Computed values

* ordered Zr₀.₅Ti₀.₅O₂ (P4̄2₁m, No. 113), -1% uniaxial strain along [001]: evGW0@r2SCAN calculated energy band gap 4.36 eV [lab value: unstrained Zr0.5Ti0.5O2 (alloy, Pbcn): band gap = 3.65 eV (diffuse reflectance at room temperature)]
* CH₆BF₄N₃ (R3m, No. 160), at 4 GPa: PET-OMat-S+D3(BJ) (machine-learned potential) mean atomic volume 7.8 Å^3/atom [lab value: CH6BF4N3 (R3m) at ambient pressure: volume = 9.73 Å³/atom (diffraction)]
* ordered CdS₀.₇₅Se₀.₂₅ (Pc, No. 7): GGA-PBEsol total energy with respect to the Pmn21-ordered phase 1.152 meV atom⁻¹
* KNbO₃ (potassium niobate) (P4mm, No. 99), +2% biaxial strain in the (110) plane: PET-OMAD-S+D3(BJ) (machine-learned potential) mean atomic volume 12.9 Å^3/atom [lab value: unstrained KNbO3 (P4mm): volume = 12.98 Å³/atom (diffraction)]